| Formula | Symmetry | Case | Theory | Remark | Result | experiment |
|---|---|---|---|---|---|---|
| Pb2LaAl3O8 | Pn-3m | - | r2SCAN | - | shear modulus 47 GPa; Young's modulus 122 GPa | - |
| Ti7O9N2 | C2/m | wavelength: 555, thickness: 200 | r2SCAN | - | contrast of the reflectance between polarisations at 555 nm 3 points | - |
| ScTe3 | Cmcm | - | r2SCAN+rVV10 | - | ratio of the second-greatest to the greatest of the three principal plasma energies 0.94; share of sunlight that a flat surface absorbs 42 %; transmittance of daylight through a film 10 nm thick 39 %; plasmonic quality −ε1/ε2 at 1064 nm 1.90; reflectance at 1064 nm 69 %; contrast of the reflectance between polarisations at 1064 nm 60 points | - |
| Co4Ga2O9 | P-3c1 | - | HSE06 | - | calculated least direct gap 3.60 eV; calculated band gap with spin-orbit coupling 3.59 eV | - |
| KGeNbO5 | P-1 | (1 -1 0) surface plane | r2SCAN+rVV10 | - | surface energy 1.02 J/m² | - |
| AlTa2O6 | P4_2/mnm | - | r2SCAN+rVV10 | - | energy of formation -3.12 eV per atom | - |
| PtSnS4 | P2/c | - | r2SCAN+rVV10 | - | energy of formation -0.51 eV per atom | - |
| PdAu3S8 | P2/m | - | r2SCAN, from the optical spectrum | - | plasma energy of the free electrons 4.48 eV | - |
| hafnium silicate | I4_1/amd | temperature: 300 | Boltzmann equation in PET-MAD, on a structure that the potential relaxed and DFT didn't | - | share of the lattice thermal conductivity that is tunnelling between modes at 300 K by the Boltzmann equation in a learned potential 1.86 %; share of the heat-carrying phonons' scattering that is by four-phonon collisions at 300 K by the Boltzmann equation in a learned potential 3.4 %; free path beyond which half of the heat is carried at 300 K by the Boltzmann equation in a learned potential 88.4 nm; lattice thermal conductivity along a at 300 K by the Boltzmann equation in a learned potential 18.73 W/(m K); lattice thermal conductivity along b at 300 K by the Boltzmann equation in a learned potential 18.73 W/(m K); lattice thermal conductivity along c at 300 K by the Boltzmann equation in a learned potential 26.77 W/(m K) | thermal conductivity 13.3 W/(m K) (polycrystal, 97.6% dense, 303 K, laser flash and hot disk) |
| Ca2AgBi | Fm-3m | - | r2SCAN+rVV10 | - | shear modulus 27 GPa; Young's modulus 67 GPa | - |
| molybdenum disulfide | P-6m2 | - | r2SCAN+rVV10 | - | net moment 0.00 μB per atom | - |
| orthorhombic lanthanum chromite | - | temperature: 600, mass of: La, mass: 52.0 | Boltzmann equation in r2SCAN+U, with La's mass set to 52 | without scattering by spins | lattice thermal conductivity along b at 600 K by the Boltzmann equation in r2SCAN+U, with one element's mass changed 3.36 W/(m K); lattice thermal conductivity along c at 600 K by the Boltzmann equation in r2SCAN+U, with one element's mass changed 4.41 W/(m K) | - |
| MnFeNi2B4 | Pm | - | r2SCAN | - | calculated band gap 0.00 eV | - |
| GaSbTe | Pnma | temperature: 600, bands: hse06, carriers: electrons, doping: 19 | perturbation theory (r2SCAN) | - | electronic permittivity, as AMSET was given it 12.1 | - |
| Sb8Se3 | R-3m | - | r2SCAN+D4 | - | energy of formation -0.11 eV per atom | - |
| Ba5O3Se2 | Immm | - | Meep, on r2SCAN+rVV10 with the gap of HSE06 | - | wire-grid extinction ratio at 193 nm 38.4 dB; wire-grid transmittance at 193 nm 25 % | - |